First-principles data

- Cu3In [P-3m1], at 2 GPa: PW91 (remark: doubtful) density of states within about 0.2 eV of the Fermi level 0.303 states/eV per atom
- Ge₃Si₂Zr [I4̄m2, no. 119]: SevenNet-l3i5 (machine-learned potential) volume 23 Å³/atom
- MoNbSi₆W [Fmm2, no. 42], under biaxial strain of +0.8% in the (001) plane: LDA density of states within about 0.2 eV of the Fermi level 0.293 states/eV per atom
- LuO₇ScSi₂ [C2, no. 5], under biaxial strain of -1.5% in the (001) plane: PBEsol mean electron mass 2.12 m_e
- Co2Si [P63/mmc]: PBE density 7.576 g/cm³, mean distance to the nearest neighbour 2.311 Å, lattice constant a 3.887 Å, lattice constant c 4.889 Å, mean distance from the Co site to its first shell of neighbours 2.488 Å; vs expt.: Co2Si (Pnma): density 7.28 g/cm³ (273 K)
- CaMgNF [I-4m2]: r²SCAN volume 13 Å³/atom
- cubic K2SiF6 [Fm-3m], +3% uniaxial strain along [111]: PBEsol lattice constant a 8.130 Å, density 2.725 g/cm³, mean distance to the nearest neighbour 1.961 Å, shortest distance from K to its first shell of neighbours 2.860 Å, longest distance from K to its first shell of neighbours 2.940 Å, mean transverse strain -0.750 %; vs expt.: unstrained K2SiF6 (Fm-3m): a = 8.046 Å (diffraction); unstrained K2SiF6 (hieratite, cubic, Fm-3m): density 2.67 g/cm³ (specific gravity of mineral)
- AlB₂P₃ [P3m1, no. 156], [0001] axis strained uniaxially by -1%: GLLB-SC hole mass (harmonic mean over directions) 0.380 m_e
- FeLiP [P4/nmm, no. 129], [001] axis strained uniaxially by +3%: vdW-DF2 volume 14 Å³/atom
- zinc metastannate [R3c, no. 161]: PBE+D3(BJ) mean electron mass 0.18 m_e
- GeO₆Ti₂ [C222, no. 21], [100] axis strained uniaxially by +1.2%: PBEsol (remark: without LO-TO splitting) top optical phonon 994 cm-1
- Ge₂NiPt [Pmn2₁, no. 31], [001] axis strained uniaxially by +3%: PBE volume 16 Å³/atom
- N₃NbZr₂ [P3̄m1, no. 164]: PBE lattice constant a 3.212 Å, lattice constant c 7.825 Å, density 7.536 g/cm³, mean distance to the nearest neighbour 2.258 Å, shortest distance from Nb to its first shell of neighbours 2.241 Å, longest distance from Nb to its first shell of neighbours 2.241 Å
- AlLa₂O₆Y [P4/mmm, no. 123]: LAK (remark: doubtful: it includes the strain energy of another functional's geometry) energy of formation -3.4 eV/atom
- zirconium titanate [Pmmn, no. 59]: LDA calculated smallest direct gap 2.207 eV; vs expt.: ZrTiO4 (alloy, Pbcn): band gap 3.65 eV (diffuse reflectance at room temperature)
- GeMg₂O₆Si [R3, no. 146]: r²SCAN+rVV10 energy of formation -2.8 eV/atom
- AsClTa [R3m, no. 160], at p = 1 GPa: rVV10 calculated band gap 0.0 eV
- In4AlGaSe3S3 [Cm], +1% biaxial strain in the (001) plane: PBE+D3(BJ) mean electron mass 0.25 m_e
- Br₄Sb [Imma, no. 74], in the SbI₄ lattice: PBE+D3(BJ) density of states within about 0.4 eV of the Fermi level 0.610 states/eV per atom
- TiGeSiO6 [P2], -1% uniaxial strain along [010]: PBEsol energy relative to the unstrained cell 0.325 meV/atom, uniaxial stress, positive in tension -0.581 GPa
- GeNiRuSi [Pm, no. 6], (001)-plane biaxial strain: -3%, cell clamped out of plane: PBE energy relative to the unstrained cell 34.13 meV/atom, mean in-plane stress, positive in tension -14.27 GPa
- NbMo3S8 [P-6m2]: r²SCAN density of states within about 0.4 eV of the Fermi level 0.183 states/eV per atom
- GaAs [P63mc], on the lattice of InAs: GFN1-xTB (tight binding) lowest optical phonon at the zone centre (negative if imaginary) 55.99 cm⁻¹
- AsGa₄P₃ [Amm2, no. 38], [100] axis strained by +2.25%, remaining dimensions unchanged: PBEsol energy relative to the unstrained cell 4.937 meV/atom, uniaxial stress, positive in tension 3.325 GPa
- InN₃Y₂ [I4/mmm, no. 139]: PET-OMat-S (machine-learned potential) lowest optical phonon at the zone centre (negative if imaginary) 104.6 cm⁻¹
- As₂In₃P [Imm2, no. 44]: LDA (remark: doubtful) shear modulus (Hill average) 27.32 GPa, Young's modulus (Hill average) 71.66 GPa, Poisson's ratio (Hill average) 0.311, Vickers hardness (empirical estimate) 4.126 GPa, longitudinal speed of sound in a polycrystal 4.269 km/s, transverse speed of sound in a polycrystal 2.235 km/s
- Hf3Ti5Si8 [Pm], +1.5% biaxial strain in the (001) plane, other dimensions held: PBE (remark: doubtful) energy relative to the unstrained cell 7.151 meV/atom
- Ag₅CdPb₂ [Pmm2, no. 25], in the Ag₅CdSn₂ lattice: PBEsol mean distance to the nearest neighbour 2.880 Å, mean distance from the Pb site to its 12 nearest neighbours 3.005 Å
- baddeleyite (zirconium dioxide), under biaxial strain of +0.75% in the (001) plane: SevenNet-l3i5 (machine-learned potential) energy relative to the unstrained cell 1.509 meV/atom, mean in-plane stress, positive in tension 2.621 GPa
- MnFeNi6 [P4/mmm]: BLYP density of states within about 0.2 eV of the Fermi level 0.716 states/eV per atom, spin polarisation near the Fermi level -40.14 %, largest spin moment on one atom 3.391 μB
- Zr4AlN3 [P63/mmc], at 7.5 GPa: LDA volume 13 Å³/atom
- Sn3S4Se2 [P-3m1]: optB88-vdW volume 25 Å³/atom